HSE06@PBE run on SiGe (space group Cm), +1.6% biaxial strain in the (001) plane finished: computed Eg^dir = 1.032 eV
HSE06+D3(BJ) run on In₂Ga₃As₅ (space group Imm2) finished: computed Eg^dir = 0.840 eV [measured: Ga0.6In0.4As (alloy, F-43m): band gap 0.9 eV (polycrystal, direct, n-type, extrapolated to 0 K, optical absorption)]
HSE06@PBE run on RbBr (rubidium bromide) (space group Pm-3m), under biaxial strain of +1% in the (001) plane finished: computed Eg^dir = 5.689 eV [measured: unstrained RbBr (rock salt, Fm-3m): band gap 7.2 eV (mostly low-temperature values)]
HSE06@PBE run on MgZnAl₄O₈ (space group F-43m), P = 5 GPa finished: computed Eg^dir = 6.380 eV
HSE06 run on Be3Hg2ZnTe6 (space group P3m1) finished: computed Eg^dir = 1.365 eV
r2SCAN run on Cu₂AlGaO₄ (space group Imm2), under biaxial strain of -0.5% in the (001) plane finished: computed Eg^dir = 1.918 eV
HSE06@PBE run on Ge₂Sb₂Se₅ (space group P-3m1) finished: computed Eg^dir = 0.452 eV
WC run on YGaN2 (space group R-3m), on the lattice of YInN2 finished: computed Eg^dir = 0.995 eV
GW (G0W0 from LDA) run on Al₃PAs₂ (space group P3m1) finished: computed Eg^dir = 2.552 eV
PBE0@PBE run on Os₂Si₃ (osmium sesquisilicide) (space group Pbcn) finished: computed Eg^dir = 2.164 eV [measured: band gap 2.3 eV (orthorhombic)]
HSEsol run on BaSrHfTiO₆ (space group F-43m) finished: computed Eg^dir = 3.984 eV
PBE0@PBE run on Mg₂Cd₃Zn₃O₈ (space group P3m1), ε_[0001] = -2.4%, uniaxial finished: computed Eg^dir = 2.393 eV
HSE06 run on HfTi3O8 (space group Cm), +1.2% biaxial strain in the (001) plane finished: computed Eg^dir = 4.037 eV
HSE06 run on AlB₂N₃ (space group P6₃/mcm) finished: computed Eg^dir = 4.260 eV
HSE06@PBE run on SnSiO4 (space group I41/amd) finished: computed Eg^dir = 4.155 eV
PBE0 run on CdZn₅S₆ (space group P3m1) finished: computed Eg^dir = 3.382 eV
PBE run on Ga3AlN4 (space group Cm), Cm order with 42% unlike pairs finished: computed Eg^dir = 2.072 eV [measured: Ga3AlN4 (alloy, P63mc): band gap 3.95 eV (film, 106 nm, 300 K, spectroscopic ellipsometry)]
r²SCAN+D3(BJ) run on Lu₄C₂TeSe (space group R3m) finished: computed Eg^dir = 0.504 eV
HSEsol run on Hf₃Si₃N₈ (space group P-6), using the Ge₃Si₃N₈ cell parameters finished: computed Eg^dir = 2.164 eV
PBEsol run on Cd₄Hg₂SeTe₅ (space group P3m1), under biaxial strain of +1.2% in the (0001) plane (remark: doubtful: the gap is so narrow that the bands may be crossed or inverted) finished: computed Eg^dir = 0.024 eV
MS2 run on ScIn₂AlO₆ (space group R3), ε_[0001] = +1%, uniaxial finished: computed Eg^dir = 2.900 eV
GLLB-SC run on Li₂TaNbO₆ (space group R3), under biaxial strain of -1.5% in the (0001) plane finished: computed Eg^dir = 6.711 eV
GW (G0W0 from PBE) run on β-cesium chloride finished: computed Eg^dir = 7.659 eV [measured: CsCl (Pm-3m): band gap 8.1 eV]
GW (G0W0 from PBE) run on 4H-silicon carbide (space group P6₃mc), +2.4% strain along the [1-100] axis, no transverse cell relaxation finished: computed Eg^dir = 4.189 eV [measured: unstrained SiC (3C, F-43m): smallest direct gap 6.0 eV (298 K)]